Computed values

At the HSE06 level, CdBeTe2 in I-42d, tetragonal shows a computed VBM–CBM gap of 2.7 eV.
According to HSE06, brannerite-type MgV2O6 in C2/m, monoclinic has a computed VBM–CBM gap of 4.0 eV.
At the GW (G0W0@r2SCAN) level, BiSbTeS2 in R3m, rhombohedral (start: r²SCAN) shows a computed VBM–CBM gap of 1.1 eV.
At the HSE06 level, CsInBr4 in Pnma, orthorhombic shows a computed VBM–CBM gap of 4.2 eV.
According to HSE06, Sr2NI in R-3m has a computed VBM–CBM gap of 2.8 eV.
According to r2SCAN+rVV10, Cs2MgH4 in I4/mmm, tetragonal has a computed VBM–CBM gap of 3.5 eV.
According to HSE06, NaCa4(BO3)3 in Pm, monoclinic has a computed VBM–CBM gap of 5.9 eV.
According to r2SCAN+D4, BiI2Cl in C2/m has a computed VBM–CBM gap of 2.2 eV.
At the HSE06 level, NaTiO(PO4) in Cc shows a computed VBM–CBM gap of 4.9 eV.
According to HSE06, TlAlF4 in C2/c has a computed VBM–CBM gap of 5.6 eV.
In the lab, HgO (Pnma) shows a band gap of 1.9 eV (powder). At the HSE06 level, montroydite (HgO) in Pnma, orthorhombic shows a computed VBM–CBM gap of 2.5 eV.
At the PBEsol level, Ba2AlGeSi2 in P-6m2, hexagonal shows a computed VBM–CBM gap of 0.0 eV.